Simulation summary

formula  space group  case  method  remark  result  experiment
Ti4GaAlN2  P-6m2  -  DFT (PBEsol)  -  density of electronic states g(E) within roughly 0.2 eV on either side of the Fermi level 0.432 states/eV per atom; Hill-averaged shear modulus G_H 122.8 GPa; E_Hill 296.7 GPa; elastic stiffness c11 328.4 GPa; elastic stiffness c12 81.13 GPa; elastic stiffness c13 99.54 GPa  -
ordered Cd0.6Zn0.4S  R3m  -  DFT (r2SCAN)  -  wavenumber of the lowest-lying optical phonon at the Brillouin zone centre (negative if imaginary) 30.44 cm⁻¹; average high-frequency dielectric constant 5.513; isotropically averaged refractive index n(λ → ∞) 2.348  -
Rb2K2CdP2  R-3m  -  DFT (PBEsol)  -  elastic stiffness c13 6.81 GPa; elastic stiffness c33 39.66 GPa; elastic stiffness c44 5.55 GPa; VRH Poisson's ratio 0.291; polycrystalline P-wave velocity 3.143 km s⁻¹; transverse sound velocity v_t of the polycrystalline aggregate 1.707 km s⁻¹  -
Ag2InGaTe4  I-4  at 8 GPa  hybrid DFT (HSE06)  -  computed smallest valence-to-conduction band gap at the same k-point 1.541 eV  AgGa0.5In0.5Te2 (alloy, I-42d): band gap 1.14 eV (film, optical absorption)
ordered Cd0.25Hg0.75TlCl  I-42m  -  HSE12  -  computed energy band gap 0.00 eV  -
W-Pt-Ni compound WPt2Ni  I-4m2  -  EAM (force field)  doubtful: it relaxed to a cell whose proportions differ from the given one's by over 8%  elastic stiffness c44 92.31 GPa; VRH Poisson's ratio 0.425; polycrystalline P-wave velocity 3.858 km s⁻¹; transverse sound velocity v_t of the polycrystalline aggregate 1.389 km s⁻¹; θ_D from the mean sound velocity 192.5 K  -
Ca2Cu2NAs  P-6m2  -  r2SCAN+D3(BJ)  -  atomic volume 16.4 Å³ per atom  -
Ti-Mo-Ag-Al compound TiMoAgAl  Pmmm  -  DFT (PBEsol)  -  wavenumber of the lowest-lying optical phonon at the Brillouin zone centre (negative if imaginary) 124.3 cm⁻¹; λ_ep 0.241; electron mean free path at room temperature 9.169 nm  -
chalcopyrite CuBS2  -  +1% isotropic strain within the (110) plane  PET-OMat-S (machine-learned potential)  -  atomic volume 14.4 Å³ per atom  -
NaAgIn2Se3Te  P1  -  SevenNet-l3i5 (machine-learned potential)  -  bulk modulus 27 GPa  -
rubidium indium thallium selenide (RbIn2TlSe4)  P-6m2  +1% isotropic strain within the (10-10) plane  DFT (PBEsol)  doubtful  static k value 21.0  -
KMg2Cd2P3  R-3m  -  DFT (LDA)  -  atomic volume 22.4 Å³ per atom  -